{"compound": "Al2As2La", "space_group": "P-3m1", "method": "GGA-PBEsol", "N(E) within ~0.2 eV of EF [states/eV per atom]": 0.586, "directionally averaged bare plasma frequency [eV]": 5.152, "intraband plasma frequency ωp (E ∥ ab) [eV]": 5.548, "ħω_p,c [eV]": 4.252, "directionally averaged resistivity–mean free path product [10⁻¹⁶ Ω m²]": 11.75, "ρλ perpendicular to the c-axis [10⁻¹⁶ Ω m²]": 10.04}
{"compound": "CuNa2O2", "space_group": "I4/mmm", "method": "GGA-PBE", "N(E) within ~0.2 eV of EF [states/eV per atom]": 0.499, "spin polarisation in the vicinity of the Fermi level [%]": -97.10, "largest single-site spin moment (m_max) [Bohr magnetons]": 0.366}
{"compound": "Al2CuRh", "space_group": "Fm-3m", "method": "WC", "N(E) within ~0.2 eV of EF [states/eV per atom]": 0.350, "average electron speed at the Fermi level [10⁵ m/s]": 8.539}
{"compound": "AlRuTi2", "space_group": "P4/mmm", "method": "GGA-PBEsol", "N(E) within ~0.2 eV of EF [states/eV per atom]": 0.979, "average electron speed at the Fermi level [10⁵ m/s]": 2.395, "polycrystalline shear modulus in the Voigt-Reuss-Hill approximation [GPa]": 52.72, "Young's modulus E in the Hill approximation [GPa]": 142.6, "elastic stiffness constant C11 [GPa]": 220.4, "elastic stiffness constant C12 [GPa]": 130.1}
{"compound": "CsCl-type RuZr", "method": "revPBE+SOC", "N(E) within ~0.2 eV of EF [states/eV per atom]": 0.306, "average electron speed at the Fermi level [10⁵ m/s]": 6.519}
{"compound": "hcp Hf", "space_group": "P63/mmc", "method": "GGA-PBE", "N(E) within ~0.2 eV of EF [states/eV per atom]": 0.782, "average electron speed at the Fermi level [10⁵ m/s]": 4.058}
{"compound": "AsCHfTi", "space_group": "P3m1", "method": "GGA-PBE", "N(E) within ~0.2 eV of EF [states/eV per atom]": 0.742, "average electron speed at the Fermi level [10⁵ m/s]": 2.624}
{"compound": "AgCuAl", "space_group": "P3m1", "method": "GGA-PBEsol", "N(E) within ~0.2 eV of EF [states/eV per atom]": 0.305, "average electron speed at the Fermi level [10⁵ m/s]": 9.201, "polycrystalline shear modulus in the Voigt-Reuss-Hill approximation [GPa]": 39.35, "Young's modulus E in the Hill approximation [GPa]": 106.5, "elastic stiffness constant C11 [GPa]": 176.5, "elastic stiffness constant C12 [GPa]": 99.52}
{"compound": "fluorite-type H2La", "space_group": "Fm-3m", "method": "GGA-PBEsol", "N(E) within ~0.2 eV of EF [states/eV per atom]": 0.319, "average electron speed at the Fermi level [10⁵ m/s]": 5.061, "directionally averaged bare plasma frequency [eV]": 3.932, "directionally averaged resistivity–mean free path product [10⁻¹⁶ Ω m²]": 16.83, "expt.": "H2La (Fm-3m): plasma energy = 3.88 eV (film, ellipsometry)"}
{"compound": "Ag", "space_group": "Fm-3m", "system": "ε_biax = +0.75% in the (001) plane", "method": "r²SCAN", "N(E) within ~0.2 eV of EF [states/eV per atom]": 0.259, "average electron speed at the Fermi level [10⁵ m/s]": 14.71, "directionally averaged bare plasma frequency [eV]": 9.316, "intraband plasma frequency ωp (E ∥ ab) [eV]": 9.318, "ħω_p,c [eV]": 9.314, "directionally averaged resistivity–mean free path product [10⁻¹⁶ Ω m²]": 8.503, "expt.": "unstrained Ag (Fm-3m): plasma energy = 9.2 eV (Drude fit with constant interband permittivity), plasma energy = 8.9 eV (Drude fit to optical data), plasma energy = 9.01 eV (Drude fit by eye to infrared optical constants)"}
{"compound": "AlCu2Mo", "space_group": "F-43m", "method": "GGA-PBEsol", "N(E) within ~0.2 eV of EF [states/eV per atom]": 0.967, "average electron speed at the Fermi level [10⁵ m/s]": 2.373, "spin polarisation in the vicinity of the Fermi level [%]": 12.85, "largest single-site spin moment (m_max) [Bohr magnetons]": 0.695, "polycrystalline shear modulus in the Voigt-Reuss-Hill approximation [GPa]": 37.48, "Young's modulus E in the Hill approximation [GPa]": 104.3}
{"compound": "SiSn", "space_group": "R-3m", "method": "GGA-PBEsol", "N(E) within ~0.2 eV of EF [states/eV per atom]": 0.252, "average electron speed at the Fermi level [10⁵ m/s]": 4.487, "polycrystalline shear modulus in the Voigt-Reuss-Hill approximation [GPa]": 20.48, "Young's modulus E in the Hill approximation [GPa]": 54.47, "elastic stiffness constant C11 [GPa]": 70.56, "elastic stiffness constant C12 [GPa]": 37.85}
{"compound": "Pt2Si", "space_group": "I4/mmm", "system": "+0.75% uniaxial strain along [100]", "method": "vdW-DF-C09", "N(E) within ~0.2 eV of EF [states/eV per atom]": 0.248, "average electron speed at the Fermi level [10⁵ m/s]": 10.70, "E_strain [meV/atom]": 0.408, "uniaxial stress (+ tensile, − compressive) [GPa]": 0.967}
{"compound": "B2 HfRu", "space_group": "Pm-3m", "method": "MS2", "N(E) within ~0.2 eV of EF [states/eV per atom]": 0.196, "average electron speed at the Fermi level [10⁵ m/s]": 8.468}
{"compound": "NbTaW2", "space_group": "F-43m", "system": "in the unit cell of TaW2Mo", "method": "GGA-PBEsol", "N(E) within ~0.2 eV of EF [states/eV per atom]": 0.613, "average electron speed at the Fermi level [10⁵ m/s]": 7.600, "directionally averaged bare plasma frequency [eV]": 8.321, "directionally averaged resistivity–mean free path product [10⁻¹⁶ Ω m²]": 6.424}
{"compound": "NaCl-type BZr", "space_group": "Fm-3m", "system": "in the unit cell of ZrC", "method": "revPBE", "N(E) within ~0.2 eV of EF [states/eV per atom]": 0.515, "average electron speed at the Fermi level [10⁵ m/s]": 6.936}